Calculated properties

At the SevenNet-l3i5 (machine-learned potential) level, CuSbSe2 (space group R3m) shows a formation energy of -0.06 eV atom⁻¹. In the lab, CuSbSe2 (Pnma) shows a formation enthalpy of -98.49 kJ/mol (powder, 298 K, EMF).
According to PBEsol, Al3AgGd (space group No. 107) has a formation energy of -0.40 eV atom⁻¹.
At the rVV10 level, Ta3V2C5 (space group No. 12) (remark: doubtful: it includes the strain energy of another functional's geometry) shows a formation energy of -0.47 eV atom⁻¹.
According to PBEsol, Mg3CdS2Se2 (space group No. 156) has a formation energy of -1.13 eV atom⁻¹.